Mg5Co in P6_3/mmc by r²SCAN -> ρ_calc 2.45 g/cc, E_compound − E_competing phases 163 meV/atom, cohesive energy per atom 2.05 eV atom⁻¹, electronic density of states at the Fermi level N(EF) 0.41 per eV per atom
InSe: monolayer InSe with 2 O added and 1 Se removed, structure 8017f7 by r²SCAN -> energy difference ΔE with respect to the starting configuration -1.62 eV
(001)-oriented TiPtAu surface in P4/nmm by r²SCAN -> work function 4.93 eV
LaMgSi in Pnma, (101) surface by r²SCAN -> γ_surf 0.94 J m-2
Ba2PtH6 in I4/mmm by r²SCAN -> average volume per atom 14.9 Å^3/atom
BaRh2 in Imma by r²SCAN -> heat of formation 0.05 eV atom⁻¹
PrPt5 in P6/mmm by r²SCAN -> average volume per atom 18.5 Å^3/atom; vs expt.: volume 18.10 Å³/atom (diffraction)
WSe2 with 10^20.65 niobium dopant atoms per cubic centimetre, synthesized at 1100 °C with the anion share set to 0.6 by VASP (PBEsol with hybrid band edges) -> log₁₀ of the hole density in cm⁻³ 20.65, EA − EV 0.139 eV, supersaturation of the dopant -0.139 eV
CoNiGe2 in Pmn2_1 by r²SCAN (remark: the magnetic order is undecided) -> total magnetic moment per atom 0.00 μB/atom
ScRhSb in F-43m by r²SCAN -> ρ_calc 7.21 g/cc, E_compound − E_competing phases -99 meV/atom, cohesive energy per atom 5.05 eV atom⁻¹, electronic density of states at the Fermi level N(EF) 0.86 per eV per atom
Si: the Si(001) surface with 3 Ge and 1 Si added, structure 398a27 by our DFT code (PBEsol) -> energy difference ΔE with respect to the starting configuration -1.87 eV
Pt/Pd/Rh(111) under −1% strain by RPBE with the computational hydrogen electrode -> overpotential for O₂ reduction 0.367 V, η(HER) 0.15 V
LiPr2Ni2 in P4/mbm by r²SCAN -> heat of formation -0.15 eV atom⁻¹
RhOF in Pmn2_1 by r²SCAN -> total magnetic moment per atom 0.00 μB/atom
4H-SiC, doped with 10^20.45 cm⁻³ Al, grown at 2030 °C with anion share 1 and 10^0 bar of hydrogen by our DFT code (r2SCAN) (remark: hydrogen from H2 or its compound with the anion, whichever gives it the lower chemical potential) -> log₁₀ of the hole density in cm⁻³ 20.45, EA − EV 0.160 eV, log₁₀ solid solubility (cm⁻³) 20.50, supersaturation of the dopant -0.0476 eV
LaLu2Cu3Si3 in P-6m2 by r²SCAN -> total magnetic moment per atom 0.00 μB/atom
(100)-oriented Y2Os surface in I4/mcm by PBE -> work function 2.50 eV
La2GeI2 in P-3m1 by vdW-DF-cx -> ρ_calc 5.46 g/cc, E_compound − E_competing phases -2 meV/atom
RbPaO3 in Pm-3m, (100) surface by r²SCAN -> γ_surf 1.00 J m-2
GeO2 grown in a hydrogen ambient (10^0 bar, 1000 °C, anion share 1) with Ga at a doping level of 10^16 cm⁻³ and given a post-growth anneal at 1000 °C by VASP (PBEsol with hybrid band edges) (remark: hydrogen from H2 or its compound with the anion, whichever gives it the lower chemical potential) -> EA − EV 0.178 eV
(110)-oriented LaRu surface in Pm-3m by PBE -> work function 2.95 eV
homoepitaxial growth of Ag on Ag(100) at 207 K with a flux of 0.001 ML s⁻¹ by PBE -> surface diffusion barrier on terraces 0.434 eV, migration barrier over a descending step 0.500 eV
(100)-oriented SrAgSn surface in Pnma by PBE -> work function 2.43 eV
BAs, doped with 10^18.8 cm⁻³ Be, grown at 900 °C with anion share 0.5 and 10^−3 bar of hydrogen, annealed at 575 °C by our DFT code (r2SCAN) -> log₁₀ of the hole density in cm⁻³ 18.80, supersaturation of the dopant -0.336 eV